Formula	Symmetry	System	Theory	Remark	Result	experiment
rutile stannic oxide	-	+1% biaxial strain in the (001) plane	TASK	-	theoretical smallest valence-to-conduction band gap at the same k-point 2.504 eV	unstrained SnO2 (rutile, P42/mnm): band gap 3.54 eV (298 K, direct)
TaWS4	-	sheet, +3% uniaxial strain along a shortest lattice vector	PBE	-	a-axis length 3.371 angstrom; b-axis length 5.635 angstrom; mean nearest-neighbour (NN) spacing 2.439 angstrom; out-of-plane distance between the outermost atoms 3.110 angstrom; shortest center-to-vertex distance in the W coordination polyhedron 2.419 angstrom; longest W bond length in the first coordination shell 2.453 angstrom	-
MnCoFe2	C2/m	+3.38% shear strain between [100] and [010]	r²SCAN	-	DOS within ~0.2 eV of E_F 0.914 states/eV per atom; ⟨v_F⟩ 2.689 10⁵ m/s; spin polarization ratio near the Fermi energy -37.29 %; largest atomic spin magnetic moment 3.034 Bohr magnetons	-
InAlO3	R3m	-	PBE+D3(BJ)	-	conduction-band effective mass 0.19 m_e	-
Heusler LaAg2In	-	-1.5% biaxial strain in the (110) plane	vdW-DF-C09	-	cell volume per atom 22.2 Å3/atom	unstrained LaAg2In (Fm-3m): volume 22.90 Å³/atom (diffraction)
Zn2SbTaAs4	Pmm2	-	PBEsol	without LO-TO splitting	highest Γ-point phonon frequency 270 cm-1	-
InGaAlN3	Imm2	-	PBE	doubtful	conduction-band effective mass 0.26 m_e	-
MoAl	Cmmm	-	PBE	-	transverse sound velocity v_t of the polycrystalline aggregate 3.425 km s⁻¹; Debye temperature from elastic constants 458.9 K	-
CuInSn	I4mm	-	rev-vdW-DF2	-	DOS within ~0.2 eV of E_F 0.454 states/eV per atom	-
HoAgSe2	I41/amd	-	RPBE+D3+U	-	net magnetization 0.90 Bohr magnetons per atom	-
GaAl3N4	Pmc21	Pmc21 order with 42% unlike pairs	HSE06@PBE	-	theoretical VBM–CBM gap 4.71 eV	Al0.75Ga0.25N (alloy, wurtzite, P63mc): band gap 5.25 eV (film, 300 K, deep-UV photoluminescence)
CuPt-ordered GaAlAs2	R3m	+1.5% uniaxial strain along [0001]	PBE	-	a-axis length 4.057 angstrom; c 20.21 angstrom; theoretical density 4.263 g/cm³; mean nearest-neighbour (NN) spacing 2.493 angstrom; shortest center-to-vertex distance in the As coordination polyhedron 2.488 angstrom; longest As bond length in the first coordination shell 2.521 angstrom	-
LaNbO4	I41/a	+2% biaxial strain in the (001) plane	HSE06@PBE	-	theoretical smallest valence-to-conduction band gap at the same k-point 6.158 eV	unstrained LaNbO4 (monoclinic fergusonite, C2/c): band gap 4.35 eV (powder, UV-vis diffuse reflectance)
HfTi2O6	C222	-	r²SCAN	doubtful	direction-averaged hole mass m_h (harmonic mean) 1.797 m_e	-
LuGaO3	P63/mmc	-	PBE	-	theoretical smallest valence-to-conduction band gap at the same k-point 2.792 eV	-
Sc2Ga2Al3N7	Cm	-	PBEsol	-	theoretical density 5.075 g/cm³; mean nearest-neighbour (NN) spacing 2.030 angstrom; a-axis length 9.383 angstrom; b-axis length 4.302 angstrom; c 6.695 angstrom; interaxial angle β in the conventional cell 98.51 deg	-
ZnSnO3	R32	started as R32	revPBE	-	direction-averaged hole mass m_h (harmonic mean) 1.708 m_e	-
NbNF	Cmmm	-	PET-MAD-S 1.6 (machine-learned potential)	-	polycrystalline shear modulus in the Voigt-Reuss-Hill approximation 74.93 GPa; modulus of elasticity (Hill average) 198.3 GPa	-
HfTi2Si2	I4/mmm	+2.4% biaxial strain in the (110) plane	PBE	-	a-axis length 3.806 angstrom; c 11.78 angstrom; theoretical density 6.437 g/cm³; mean nearest-neighbour (NN) spacing 2.551 angstrom; shortest center-to-vertex distance in the Ti coordination polyhedron 2.605 angstrom; longest Ti bond length in the first coordination shell 2.746 angstrom	-
GaAl5N6	P3m1	-	AM05	-	theoretical VBM–CBM gap 2.76 eV	-
Al2AsSb	R3m	-4.5% uniaxial strain along [0001]	PBE	-	cell volume per atom 26.2 Å3/atom	-
hcp metallic lead	P63/mmc	-	r²SCAN	doubtful	⟨v_F⟩ 10.67 10⁵ m/s	-
GaAl2PAs2	Cm	-	GFN1-xTB (tight binding)	-	lowest Γ-point phonon frequency excluding acoustic modes (imaginary reported as negative) 66.11 cm-1	-
BaSrNI	R3m	-	PET-OMAD-S (machine-learned potential)	-	lowest Γ-point phonon frequency excluding acoustic modes (imaginary reported as negative) 54.84 cm-1	-
lanthanum lutetium oxide	P21/m	-	RPBE	-	conduction-band effective mass 1.54 m_e	-
Ni2GeSi	Pmn21	-	PBE	-	cell volume per atom 13.0 Å3/atom	-
molybdenum(IV) sulfide	P21/m	-	LDA	-	DOS within ~0.4 eV of E_F 0.333 states/eV per atom	-
Ti2CO2	I-4m2	at 2 GPa	PBE	without LO-TO splitting	highest Γ-point phonon frequency 725 cm-1	-
WS2	-	sheet, -1.5% biaxial strain in its plane	HSE06	-	ionization energy 6.01 eV	-
perovskite Ti3AlC	-	-	PET-OMat-S (machine-learned potential)	-	lowest Γ-point phonon frequency excluding acoustic modes (imaginary reported as negative) 225.9 cm-1	-
TiCoSi	P-62m	+2% uniaxial strain along [1-100], other dimensions held	PBEsol	-	mean nearest-neighbour (NN) spacing 2.401 angstrom; shortest center-to-vertex distance in the Si coordination polyhedron 2.315 angstrom; longest Si bond length in the first coordination shell 2.610 angstrom	-
InGaAl6N8	Pm	-	LDA	-	conduction-band effective mass 0.29 m_e	-